At the optB88-vdW level, cobalt monosilicide in P21/c shows a calculated band gap of 0.00 eV.
According to HSE03, LaOsSi3 in Fmm2 has a calculated band gap of 0.00 eV.
According to r²SCAN+rVV10, copper(I) fluoride in I4/mmm has a calculated band gap of 0.00 eV.
At the DFT (PBEsol) level, Y3ScAs3S in Amm2 shows a calculated band gap of 0.00 eV.
At the vdW-DF-cx level, Pt3TeS2Se3 in Cm (-3% uniaxial strain along [010]) shows a calculated band gap of 0.00 eV.
According to HSE06 hybrid DFT, Y2AsN in P4/mmm has a calculated band gap of 0.00 eV.
At the HSE06 hybrid DFT level, K2TlTaSe4 in I-42m (on the lattice of Rb2TlTaSe4) shows a calculated band gap of 3.02 eV.
At the HSE06 hybrid DFT level, ordered Mg0.5Cd0.25Zn0.25S in P3m1 shows a calculated band gap of 3.11 eV.
According to rev-vdW-DF2, SrGa4O7 in C2/c has a calculated band gap of 2.51 eV.
At the revPBE0+SOC level, ordered GaP0.5Sb0.5 in R3m (-2.4% biaxial strain in the (0001) plane) shows a calculated band gap of 0.74 eV.
At the r²SCAN+D3(BJ)-ATM level, calcium metaniobate in C2/m (+1% biaxial strain in the (001) plane, other dimensions held) shows a calculated band gap of 4.15 eV.
According to HSE06 hybrid DFT, V4IrAu in P4/mmm has a calculated band gap of 0.00 eV.
According to r²SCAN+SOC, HfZrNbTe6 in P3m1 (+1.6% biaxial strain in the (0001) plane, other dimensions held) has a calculated band gap of 0.00 eV.
At the r2SCAN meta-GGA level, TaZrN in P4/nmm (on the lattice of TaMoN) shows a calculated band gap of 0.00 eV.
According to HSE06 hybrid DFT, ordered Cu2Sn0.5Si0.5S3 in Cm (-1.2% biaxial strain in the (001) plane) has a calculated band gap of 1.51 eV. Experimentally, unstrained Cu2Sn0.5Si0.5S3 (alloy, Cc) has a band gap of 1.4 eV.
At the DFT (PBEsol) level, HfMoSn2S8 in C2/m (-0.75% biaxial strain in the (010) plane) shows a calculated band gap of 0.00 eV.
At the HSE06 hybrid DFT level, barium titanate in C2221 shows a calculated band gap of 3.69 eV. Measurements on BaTiO3 (tetragonal, P4mm) find a band gap of 3.3 eV.
According to DFT (PBEsol), Rh2Ru in Immm has a calculated band gap of 0.00 eV.
According to HSE06 hybrid DFT, Lu2GaTe in R-3m has a calculated band gap of 0.00 eV.
At the PBE0 level, ordered Sc0.5In0.25Ga0.25N in Pm shows a calculated band gap of 3.46 eV.
At the HSE06 hybrid DFT level, LiAg3O2 in Pn-3m shows a calculated band gap of 0.00 eV.
According to PBE0, wurtzite gallium nitride (+3% biaxial strain in the (10-10) plane, other dimensions held) has a calculated band gap of 3.33 eV. In the lab, unstrained GaN (P63mc) shows a band gap of 3.36 eV (300 K, direct).
According to r²SCAN+SOC, Mg4IrCuGe2 in P-6m2 has a calculated band gap of 0.00 eV.
According to WC, Al2NP in Pmc21 (at 12 GPa) has a calculated band gap of 0.57 eV.
At the HSE06 hybrid DFT level, ZrIn3 in I4/mmm (+2.4% biaxial strain in the (001) plane, other dimensions held) shows a calculated band gap of 0.00 eV.
At the PBEsol+DMFT level, Co4Ti3Fe in Im-3m (on the lattice of Co4Mn3Fe) shows a calculated band gap of 0.00 eV.
At the r2SCAN meta-GGA level, Pb2SrS3 in Immm (on the lattice of Ba2SrS3) shows a calculated band gap of 1.96 eV.
At the MS2 level, Ti2SnSSe5 in P3m1 (remark: doubtful: the gap is so narrow that the bands may be crossed or inverted) shows a calculated band gap of 0.07 eV.
According to HISS, Sr2Ir3Ag in R-3m has a calculated band gap of 0.00 eV.
According to DFT (PBEsol), PbWF6 in Fm-3m has a calculated band gap of 0.00 eV.
At the r2SCAN meta-GGA level, LaInS3 in Pnma shows a calculated band gap of 1.98 eV.
At the HSE06 hybrid DFT level, YPd5Te in P4/mmm shows a calculated band gap of 0.00 eV.